First-principles data

- Cd2FeIrO6 (space group P21/c): r2SCAN+U volume per atom 11.2 Å³/atom
- orthorhombic Ta5Ru6Zn (space group Cmmm): DFT (r2SCAN) volume per atom 15.3 Å³/atom
- cubic AuBiSb (space group P2_13): r2SCAN+rVV10 volume per atom 26.4 Å³/atom
- orthorhombic Sr2Pd5Sb3 (space group Ibam): DFT (r2SCAN) volume per atom 22.5 Å³/atom
- trigonal HgNb2Te4 (space group P3m1): r2SCAN+rVV10 volume per atom 29.2 Å³/atom
- orthorhombic K3MoO4 (space group Pmn2_1): r2SCAN+U volume per atom 21.0 Å³/atom
- rhombohedral Ta2Be17 (space group R-3m): DFT (r2SCAN) volume per atom 8.8 Å³/atom
- NbMoAs4 (space group Cm): DFT (r2SCAN) volume per atom 17.6 Å³/atom
- trigonal PtCu4Ga (space group P-3m1): DFT (r2SCAN) volume per atom 12.7 Å³/atom
- tetragonal DyB2C2 (space group P4/mbm): DFT (r2SCAN) volume per atom 10.1 Å³/atom; vs experimental value: volume = 10.11 Å³/atom (diffraction)
- tetragonal Ti4MnIr (space group P4/mmm): DFT (r2SCAN) volume per atom 15.0 Å³/atom
- tetragonal Rh5Zn4Si (space group P4/mmm): DFT (r2SCAN) volume per atom 13.1 Å³/atom